Calculations on PdNi6Al intermetallic [P4/mmm] (-0.8% biaxial strain in the (001) plane) with DFT (PBEsol) yield a net magnetic moment of 0.29 μB/atom.
With GFN1-xTB (tight binding), we obtain for SnZrNb2S8 [P3m1] (-1.6% biaxial strain in the (0001) plane) (remark: doubtful: it relaxed to a cell whose proportions differ from the given one's by over 8%) a density of states within about 0.4 eV of the Fermi level of 0.679 states/eV per atom, an energy relative to the unstrained cell of 2.732 meV/atom and a mean in-plane stress, positive in tension of -1.869 GPa.
Calculations on B1 Li1 Se2 [P3m1] with DFT-LDA (remark: without LO-TO splitting) yield a highest zone-center phonon frequency of 790 cm-1.
With SevenNet-l3i5 (machine-learned potential), we obtain for Sr3MgNb2O9 [P-3m1] a shear modulus (Hill average) of 64.68 GPa, a Young's modulus (Hill average) of 167.0 GPa, an elastic constant C11 of 226.2 GPa, an elastic constant C12 of 90.08 GPa, an elastic constant C13 of 82.73 GPa and an elastic constant C33 of 233.3 GPa.
With DFT (PBE), we obtain for cubic ScPb2TaO6 [Fm-3m] a theoretical band gap of 2.57 eV.
Measurements on unstrained SbSI (Pnma) find a volume of 29.49 Å³/atom (diffraction). With SevenNet-l3i5+D3(BJ) (machine-learned potential), we obtain for paraelectric antimony sulfoiodide (+2.4% uniaxial strain along [010]) a volume of 29.1 Å³/atom.
Calculations on calcium nitride fluoride (Ca2NF) [R-3m] with PET-MAD-S 1.6 (machine-learned potential) yield a volume of 15.5 Å³/atom.
Calculations on Ag2 Cd1 Ge1 Se4 [I-42m] with SevenNet-l3i5+D3(BJ) (machine-learned potential) yield a shear modulus (Hill average) of 9.04 GPa, a Young's modulus (Hill average) of 25.64 GPa, an elastic constant C11 of 58.16 GPa, an elastic constant C12 of 50.39 GPa, an elastic constant C13 of 47.38 GPa and an elastic constant C33 of 63.43 GPa.